DFT results

AgCdInS3 (C222), (001)-oriented surface by r2SCAN+rVV10 → ionization potential 5.7 eV
CdZn4S5 (P3m1) by HSE06 → theoretical min. direct gap 2.58 eV; vs measured: CdZn4S5 (alloy, F-43m): band gap = 3.25 eV (film, 190 nm, optical absorption)
CaCuF4 (I4/mcm) by r2SCAN → heat of formation -3.1 eV/atom
LiTi2Ir3 (P-3m1), (11-20)-oriented surface by the study of adsorption in HSE06 (starting from r2SCAN's structures) → adsorption energy E_ads of H at the HSE06 level -1.244 eV
Ho5V2O12 (C2/m) by r2SCAN+rVV10 (remark: 4f moments left out; the magnetic order is undecided) → maximum local magnetic moment 0.40 μB, saturation magnetisation μ_0M_s 0.05 T, min(E_non-FM) − EFM -3 meV per magnetic atom
YInSe3 (Cmc21), (010)-oriented surface by band alignment in G0W0 (on r2SCAN's bands) → quasiparticle ionisation energy (IE) from G_0W_0 7.19 eV, EA (G0W0, most stable surface) 4.58 eV
Bi2NiO6 (P42/mnm) by r2SCAN → volume per atom 13 Å³/atom
Ca2Sn3O8 (C2/m) by the study of doping limits (r2SCAN, against HSE06's band edges) → p-type doping limit above the VBM 1.40 eV, n-type doping limit below the conduction band minimum -0.36 eV
NaCuHfSe3 (Pnma) by HSE06 → theoretical band gap Eg 1.1 eV; vs measured: NaCuHfSe3 (P21/m): band gap = 1.3 eV (powder, diffuse reflectance)
CaMg8Hg3S12 (P1), (-132) surface by r2SCAN → surface energy 0.5 J/m^2
rutile cobaltous fluoride by r2SCAN → volume per atom 12 Å³/atom; vs measured: volume = 11.68 Å³/atom (293 K, diffraction)
NiGaAlO4 (P4122), (100)-oriented surface by r2SCAN → surface energy 2.0 J/m^2
La3Zn4Ga4 (Immm) by r2SCAN → shear elastic modulus 43 GPa, tensile modulus 108 GPa
Zr15NbO32 (P1) by r2SCAN (remark: the magnetic order is undecided) → net spin moment 0.0 μB/atom
orthorhombic BiSbSe3 (Pnma) by r2SCAN+rVV10 → volumetric mass density 6.64 g/cm^3, energy relative to competing phases 10 meV/atom, atomization energy per atom 3.03 eV/atom
ZrSnO4 (Cmmm) by an optimally tuned hybrid (PBE-based) → tuned SR EXX fraction 25.3 %, spread Ω of the Wannier function used in the optimal tuning 0.95 Å²
Mn5GeSi2 (Amm2) by r2SCAN+rVV10 → minimum site-exchange energy of two unlike atoms -0.07 eV
ordered ZnGe0.5Si0.5P2 (I-4), Cr atom occupying a Si lattice site by the study of a defect (r2SCAN, against HSE06's band edges) → defect formation energy at mid-gap under the most favorable growth conditions 1.13 eV, defect formation energy at mid-gap on the lowest-energy site under the most favorable growth conditions 1.13 eV
dititanium nitride (Fd-3m), (100)-oriented surface by r2SCAN → r2SCAN-calculated adsorption energy E_ads for OH -2.02 eV, Cl adsorption energy (r2SCAN) -2.70 eV, atomic chlorine adsorption energy minus OH adsorption energy from the r²SCAN meta-GGA -0.681 eV
ScTi2Co3 (P4/mmm) by r2SCAN → shear elastic modulus 85 GPa, tensile modulus 213 GPa
K4TeO5 (P42/mnm) by HSE06 → theoretical min. direct gap 3.67 eV, theoretical band-gap energy (incl. SOC) 3.66 eV, volumetric mass density 3.32 g/cm^3, energy relative to competing phases 9 meV/atom
Sr3CaO4 (Pm-3m), interstitial Se by the study of a defect (r2SCAN, against HSE06's band edges) → defect formation energy at mid-gap under the most favorable growth conditions 4.38 eV, interstitial E_f at EF = Eg/2 (elemental chemical potential) 3.74 eV
FeAs2O6 (P-31m) by r2SCAN+U → volumetric mass density 5.47 g/cm^3, energy relative to competing phases -22 meV/atom
IrCu47Sn16 (Cm) by r2SCAN → net spin moment 0.0 μB/atom
MgZnGeS4 (I-4) by r2SCAN → volumetric mass density 3.16 g/cm^3, energy relative to competing phases 60 meV/atom, atomization energy per atom 3.57 eV/atom
BiInTe3 (P21/m), Ge on Bi's site by the study of a defect in HSE06 (in r2SCAN+rVV10's lattice) → HSE06 donor charge transition level below the conduction band minimum 0.31 eV, HSE06 acceptor ionisation energy of the defect, measured from the top of the valence band 0.39 eV, depth of the deepest CTL from the closest band edge (HSE06 hybrid functional) 0.31 eV
KLi2SbS4 (I-42m) by DD-RSH-CAM → theoretical DD-RSH-CAM band gap 4.31 eV
AgCuCdSiS4 (I-4) by r2SCAN → bulk elastic modulus 73 GPa
thallium tantalum selenide (I-43m), (310)-oriented surface by r2SCAN+rVV10 → surface energy 0.4 J/m^2
Ca3PbSe4 (Pmmm) by HSE06 → volume per atom 27 Å³/atom
MgCdTe2 (P-4m2) by r2SCAN+rVV10 (remark: without LO-TO splitting) → highest phonon wavenumber at q = 0 (without LO–TO splitting) 260 cm⁻¹
Y6MoO12 (R-3) by HSE06 → volume per atom 13 Å³/atom